Calculated properties

Within PET-OMat-S (machine-learned potential), VTiSi$_4$ (F222, no. 22) is found to have a cell volume per atom of 13.5 Å^3/atom.
Pd$_2$CuSb (P3m1, no. 156) was studied in optB88-vdW, where its cell volume per atom equals 17.5 Å^3/atom.
PbSb2O6-type SrSb2O6 (P-31m) was studied in DFT-PBEsol, where its cell volume per atom equals 14.6 Å^3/atom. When SrSb2O6 (P-31m) is measured, the volume is 14.35 Å³/atom (294 K, diffraction).
Within Tersoff (force field), GeSi3 (P-4m2) (-2.4% biaxial strain in the (001) plane) is found to have a cell volume per atom of 20.1 Å^3/atom.